[DFT-r2SCAN] Ga5PSb4 in P4/mmm, at 4.5 GPa (remark: doubtful): c-axis length = 16.31 Å
[optB88-vdW] fcc hafnium metal: volume = 22.0 Å^3/atom; vs measured: Hf (P63/mmc): volume = 22.38 Å³/atom (diffraction)
[SevenNet-0 (machine-learned potential)] BaGeZr2O6 in Pmm2, no. 25: lowest Γ-point phonon frequency excluding acoustic modes (imaginary reported as negative) = -172.8 cm^-1
[DFT-r2SCAN] Zr2SnHfO8 in I-42m (remark: without LO-TO splitting): highest Γ-point phonon frequency = 722 cm^-1